With LAK, we obtain for IrPdSi2 (space group Pmc2_1) a volume of 14.9 Å³ per atom.

With hybrid DFT (HSE06), we obtain for HgAl2Po4 (space group I-4) (+1% biaxial strain in the (001) plane) a volume of 35.9 Å³ per atom.

Calculations on Cr3CP (space group Cmcm) with SevenNet-0 (machine-learned potential) yield a volume of 10.7 Å³ per atom.

With hybrid DFT (HSE06), we obtain for Co3Zn2B2 (space group Cmmm) (spins ferromagnetic) (remark: doubtful: the cell isn't fully relaxed) a volume of 10.3 Å³ per atom.

Calculations on Sn3PbTe4 (space group Pm-3m) with DFT (r2SCAN) yield a volume of 33.0 Å³ per atom.

With DFT (PBEsol), we obtain for RePd5 (space group Cmmm) (+2.4% biaxial strain in the (001) plane) a volume of 14.7 Å³ per atom.

With r2SCAN+rVV10, we obtain for tetragonal BiOBr (space group P4/nmm) a volume of 20.9 Å³ per atom. In experiments on it, the volume is 20.64 Å³/atom (diffraction).

Calculations on Ba2SrCaS4 (space group P2/m) with SCAN+rVV10 yield a volume of 28.7 Å³ per atom.

With PET-OMAD-S (machine-learned potential), we obtain for W2Ge (space group P-31m) (remark: doubtful: it relaxed to a cell whose proportions differ from the given one's by over 8%) a volume of 18.2 Å³ per atom.

With PET-OMAD-S+D3(BJ) (machine-learned potential), we obtain for C3H7NO2 (space group P-1) (at 1 GPa) a volume of 8.0 Å³ per atom. Experimentally, C3H7NO2 (P-1) at ambient pressure has a volume of 9.91 Å³/atom (diffraction).

With AM05, we obtain for Cr3GaTiSe8 (space group R3m) (spins parallel) a volume of 21.1 Å³ per atom.

With PET-OMat-S+D3(BJ) (machine-learned potential), we obtain for C10H12Br2CuN4O2 (space group P-1) a volume of 10.5 Å³ per atom. Experimentally, it has a volume of 10.84 Å³/atom (123 K, diffraction).

With r2SCAN+D3(BJ)-ATM, we obtain for C17H22B10 (space group P-1) (at 0.5 GPa) (remark: doubtful: the cell isn't fully relaxed) a volume of 8.8 Å³ per atom. As measured, C17H22B10 (P-1) at ambient pressure has a volume of 9.63 Å³/atom (293 K, diffraction).

With PET-OMat-S (machine-learned potential), we obtain for Ti3Ni2Si3Ge (space group Cm) a volume of 14.0 Å³ per atom.

Calculations on CoRu2Sb (space group Fm-3m) with DFT-LDA yield a volume of 13.9 Å³ per atom.

Calculations on BaYLiTe3 (space group P2_1/m) with DFT (r2SCAN) yield a volume of 34.1 Å³ per atom.

Calculations on Nb7Mn (space group I4/mmm) with DFT (r2SCAN) yield a volume of 17.0 Å³ per atom.

Calculations on V4CrMn (space group P4/mmm) (+2.4% biaxial strain in the (100) plane) with DFT-LDA yield a volume of 12.2 Å³ per atom.

With DFT (PBEsol), we obtain for KAgO2 (space group Pmmm) (-3% biaxial strain in the (001) plane) a volume of 14.9 Å³ per atom.

With DFT (PBEsol), we obtain for Cu2InAlS2Se2 (space group P1) a volume of 21.0 Å³ per atom.

Calculations on PtMn (space group P4/mmm) with AM05 (remark: doubtful: the run may have ended in a false, metastable or unconverged electronic or spin state) yield a volume of 13.8 Å³ per atom. Measurements on PtMn (P4/mmm) find a volume of 13.79 Å³/atom (diffraction).

Calculations on ordered Mg0.5Cd0.5Te (space group Amm2) with SOGGA yield a volume of 33.2 Å³ per atom.

With DFT (r2SCAN), we obtain for NiAu3In (space group I4mm) (-2% biaxial strain in the (100) plane) a volume of 16.9 Å³ per atom.

Calculations on antimony (Sb) (space group C2/m) with vdW-DF yield a volume of 36.5 Å³ per atom. Experiment gives Sb (R-3m) a volume of 30.20 Å³/atom (diffraction).